- LaYO₄ (P1, no. 1), biaxially strained by +3% in the (010) plane: PET-OMAD-S+D3(BJ) (machine-learned potential) mean atomic volume 14.4 Å^3/atom
- Ca₂TeCl₂ (P3̄m1, no. 164): LDA (remark: without LO-TO splitting) top zone-centre optical mode 228 cm^-1
- CdSiS₃ (R3̄, no. 148): PBEsol+D3(BJ) conduction-band effective mass 0.48 m0
- CrNiP (P-62m): r2SCAN minimum optical phonon frequency ω_min at the Γ point (imaginary modes negative) 163.7 cm^-1
- SnCSi (P3̄m1, no. 164): HSE06 formation energy from the elements 0.48 eV per atom
- Sc₃CuAl₂ (P4/mmm, no. 123): PBEsol bulk modulus B0 86 GPa
- AlB₂P₃ (P3m1, no. 156), pressure: 4 GPa: r2SCAN minimum optical phonon frequency ω_min at the Γ point (imaginary modes negative) 118.7 cm^-1
- NiCo₅ (P2/m, no. 10), same cell size and shape as NiCu₅: HSE06 magnetic moment per atom 1.83 μB/atom
- CaLaPdAu (F4̄3m, no. 216): PBEsol electron-phonon resistivity at 300 K 25.3 μΩ cm
- CsAuZrF6 (C2): r2SCAN formation energy from the elements -2.98 eV per atom
- Mg2PN3 (Cmc21): LDA mean atomic volume 10.6 Å^3/atom; vs experiment: volume 10.87 Å³/atom (diffraction)
- MoS3 (Imma), +2% biaxial strain in the (001) plane, other dimensions held: PBEsol (remark: without LO-TO splitting) top zone-centre optical mode 448 cm^-1
- MoN₂F₄ (P1̄, no. 2), -0.8% axial strain in the [100] direction: HSE06 computed bandgap energy 2.16 eV
- Mg₂ScAu (F4̄3m, no. 216): rev-vdW-DF2 density of states N(E) averaged over approximately EF ± 0.2 eV 0.501 states/eV per atom, ⟨vF⟩ 4.393 10⁵ m/s
- In4TeSe2S (Cm), -4.5% biaxial strain in the (100) plane: rVV10 mean atomic volume 29.8 Å^3/atom
- InVO₄-V, biaxially strained by +3% in the (001) plane: r2SCAN+rVV10 mean atomic volume 11.3 Å^3/atom; vs experiment: unstrained InVO4 (Cmcm): volume 13.53 Å³/atom (diffraction)
- Ag₂ScBO₄ (I4̄, no. 82): PBEsol bulk modulus B0 138 GPa
- 2H-ScCuO2 (P63/mmc), +3.38% shear strain between [0001] and [11-20]: r2SCAN computed direct gap Eg,dir 2.624 eV; vs experiment: unstrained ScCuO2 (3-layer polytype, R-3m): optical gap 3.88 eV (powder, UV-vis absorption spectra)
- MgGeSe₂ (P3̄m1, no. 164): HSE06 computed direct gap Eg,dir 1.367 eV
- KNa3SiCN4 (Cm): r2SCAN ε∞ (isotropic average) 3.143, polarization-averaged long-wavelength refractive index 1.773
- BaMgAsCl (P4/nmm, no. 129): r2SCAN (remark: without LO-TO splitting) top zone-centre optical mode 287 cm^-1
- In₃Sc₂Au₂Zn (P4̄m2, no. 115): SevenNet-l3i5 (machine-learned potential) bulk modulus B0 77 GPa
- orthorhombic tridymite (SiO2) (C2221), -2% uniaxial strain along [001]: non-SCC DFTB (tight binding) strain energy Es 0.712 meV per atom, uniaxial stress (tension positive) -0.884 GPa
- BaSrO₄ (Pmmm, no. 47), m/n superlattice, m = 1, n = 1: PBEsol mean atomic volume 16.5 Å^3/atom